CdSn2ZnO4 [P4/nmm] | MACE-MPA-0 (machine-learned potential) (remark: doubtful: it includes the strain energy of another functional's geometry) | formation energy -1.21 eV per atom
orthorhombic GeSc₂SeTe₃ [Imm2, orthorhombic], ε_biax = -0.75% in the (100) plane | PBEsol | lattice constant a 5.717 Å | lattice constant b 5.689 Å | lattice constant c 11.38 Å | density 5.601 g/cm³ | mean distance to the nearest neighbour 2.782 Å | shortest distance from Sc to its first shell of neighbours 2.669 Å
HfVO4 [P21/c] | PBEsol | lattice constant a 5.522 Å | lattice constant b 4.692 Å | lattice constant c 5.542 Å | density 7.398 g/cm³ | mean distance to the nearest neighbour 1.937 Å | β of the conventional cell 113.5 °
LaCuOSe [P4/nmm], -1.5% biaxial strain in the (110) plane | LDA | hole mass (harmonic mean over directions) 0.544 m_e; vs expt.: LaCuOSe (P4/nmm): hole mass 1.6 m_e (film, 1.7e+21 carriers per cm³, Mg-doped, degenerate, Drude analysis with Hall data, free-carrier absorption)
monoclinic ordered W₀.₂₅Mo₀.₇₅ [P2/m, monoclinic], +1.2% [001] uniaxial strain | PBEsol (remark: doubtful) | energy relative to the unstrained cell 2.402 meV/atom
monoclinic ordered Si₀.₅Ge₀.₂₅Sn₀.₂₅ [Pm, monoclinic], ε_biax = +3% in the (010) plane | GFN1-xTB (tight binding) | lowest optical phonon at the zone centre (negative if imaginary) 30.33 cm⁻¹
orthorhombic manganese aluminum fluoride (MnAlF₅) [Cmcm, orthorhombic], magnetic ordering: ferromagnetic | PBEsol | largest spin moment on one atom 4.478 μB; vs expt.: MnAlF5 (phase not stated): ordered moment 4.05 μB (for Mn, 1.2 K)
cubic Si₇C [P4̄3m, cubic] | MS2 | volume 17.3 Å³ per atom
Ti3Nb3Al2C4 [P3m1], +1% biaxial strain in the (0001) plane | PBEsol | strain normal to the (0001) plane -0.721 %
orthorhombic tin silicide (SnSi₅) [Cmc2₁, orthorhombic] | LDA | volume 22.9 Å³ per atom
monoclinic lead zirconium tantalum selenide (PbZrTa₂Se₈) [Cm, monoclinic] | r2SCAN | calculated band gap 0.25 eV
orthorhombic ruthenium diboride (RuB₂) [Pmmn, orthorhombic] | r²SCAN+rVV10 | volume 8.9 Å³ per atom; vs expt.: volume 8.97 Å³/atom (diffraction)
orthorhombic ordered Sn₀.₅Si₀.₅O₂ [Pmma, orthorhombic], under an applied pressure of 3 GPa | GLLB-SC | electron effective mass 0.64 electron masses
orthorhombic BaPbPBr [Pmm2, orthorhombic], lattice parameters set to BaPbPI values | HSE06 | calculated band gap 0.66 eV
trigonal mercury manganese telluride (HgMn₃Te₄) [P3̄m1, trigonal] | PBEsol | volume 23.5 Å³ per atom
CaTiO3 [Amm2] | rigid-ion Morse (force field) (remark: doubtful) | volume 11.4 Å³ per atom; vs expt.: CaTiO3 (Pnma): volume 11.18 Å³/atom (diffraction)
monoclinic ordered Cd₀.₆₂₅Hg₀.₃₇₅Te [Pm, monoclinic], Pm ordering, 46% unlike pairs | Stillinger-Weber (force field) | volume 33.9 Å³ per atom
fluorite-type Al₂Cu | PBE | density of states within about 0.2 eV of the Fermi level 0.285 states/eV per atom | mean Fermi velocity 11.44 10⁵ m/s | energy relative to the I4/mcm structure -25.39 meV/atom
rhombohedral ordered Ga₁.₅Al₀.₅O₃ [R3, rhombohedral], ε_biax = +1% in the (0001) plane | HSE06@PBE | calculated smallest direct gap 4.572 eV; vs expt.: Ga1.5Al0.5O3 (alloy, monoclinic beta, C2/m): band gap 5.15 eV (film, XPS energy loss onset)
cubic iron lead tantalum oxide (FePb₂TaO₆) [Fm3̄m, cubic], lattice parameters set to ScPb₂TaO₆ values | PBE (remark: doubtful) | hole mass (harmonic mean over directions) 0.710 m_e
trigonal ordered In₀.₇₅Ga₀.₂₅Se [P3m1, trigonal] | PBE+D3 | electron effective mass 0.08 electron masses
rhombohedral ordered Ge₁.₅Si₁.₅N₄ [R3̄m, rhombohedral], +1.2% [0001] uniaxial strain | HSE06@PBE | calculated smallest direct gap 3.937 eV
HfSnSi2O8 [I-4m2], -1.5% biaxial strain in the (001) plane, other dimensions held | PBE0@PBE | calculated smallest direct gap 5.885 eV
orthorhombic intermetallic Fe₉PtPdNi [Amm2, orthorhombic], ε_biax = -1.5% in the (100) plane | PBEsol | volume 11.8 Å³ per atom
trigonal Ge₂Si [P3m1, trigonal] | Tersoff (force field) | volume 21.7 Å³ per atom
Mg2CdZnO4 [Pm], -1% biaxial strain in the (001) plane | PBEsol | energy relative to the unstrained cell 1.319 meV/atom | mean in-plane stress, positive in tension -1.500 GPa
hexagonal ordered Ta₀.₅Nb₀.₅S₂ [P6̄m2, hexagonal], (0001) in-plane biaxial strain of +2.4%, no out-of-plane cell relaxation | LDA | density of states within about 0.2 eV of the Fermi level 0.932 states/eV per atom
CsPbBr3 [Pm-3m], on the lattice of CsPbI3 | LDA | electron effective mass 0.24 electron masses
trigonal yttrium scandium nitride (YSc₂N₃) [P3̄m1, trigonal] | r2SCAN | elastic constant C13 90.72 GPa | elastic constant C33 407.6 GPa | elastic constant C44 145.3 GPa | Poisson's ratio (Hill average) 0.198 | longitudinal speed of sound in a polycrystal 8.930 km/s | transverse speed of sound in a polycrystal 5.482 km/s
cubic calcium gold nitride (Ca₂AuN) [Fm3̄m, cubic] | LAK | hole mass (harmonic mean over directions) 0.287 m_e
HgI2, sheet | PBE | electron affinity 4.43 eV
SrCdF4 [R-3m] | PBEsol (remark: doubtful) | lattice constant c 19.22 Å